Formula  Space group  Case  experiment  Functional  Result
Rb2KTlF6  Fm-3m, #225  -  -  HSE  computed minimum direct band gap 6.02 eV
KLi2AcBi2  P-3m1, #164  -  -  r²SCAN  volume 32.0 Å³ per atom
CsAu3S2  Cmcm, #63  -  -  r2SCAN+rVV10  density 7.66 g/cm³; energy above the convex hull of competing phases 38 meV/atom; cohesive energy Ec 3.54 eV per atom
Eu2YbAs2  R-3, #148  -  -  r²SCAN  volume 28.0 Å³ per atom
MnSc2CrO6  P21/c, #14  -  -  r²SCAN  maximum local moment m_max 3.20 Bohr magnetons; saturation magnetization 0.00 T; magnetic energy difference ΔE = E_other − EFM (lowest-energy other order) -12 meV per magnetic atom
CaF2  P-62m, #189  no spin  CaF2 (Fm-3m): density = 3.19 g/cm³ (single crystal), cohesive energy = 1548 kJ/mol (enthalpy of atomization)  r²SCAN  density 3.57 g/cm³; cohesive energy Ec 5.48 eV per atom
LiBO2  I-42d  -  -  diffusion Monte Carlo on cohesion (with LDA's fixed nodes)  diffusion Monte Carlo cohesive energy 5.94 eV per atom
KC2O3F3  Cm, #8  -  -  PBE0  volume 19.6 Å³ per atom
Hg4CdS5  P3221  -  -  r²SCAN  volume 24.5 Å³ per atom
perovskite BaSnO3  -  -  volume = 13.87 Å³/atom (diffraction)  r2SCANh  volume 14.0 Å³ per atom
LiPdBe  P4mm, #99  -  -  r²SCAN  bulk modulus B 50 GPa
TiBe2Ge  I4/mmm, #139  -  -  r²SCAN  net magnetic moment μ 0.00 μB per atom
NbVCl6  R3, #146  -  -  r2SCAN+U+rVV10  net magnetic moment μ 0.00 μB per atom
Mg5V4O9  Immm, #71  -  -  r²SCAN  formation energy from the elements -2.63 eV per atom
CaMn2O4  Ama2, #40  -  CaMn2O4 (Pbcm): volume = 10.64 Å³/atom (2 K, diffraction)  r2SCAN+rVV10  volume 10.6 Å³ per atom
LaCoAsO  P4/nmm  -  -  r²SCAN  formation energy from the elements -1.98 eV per atom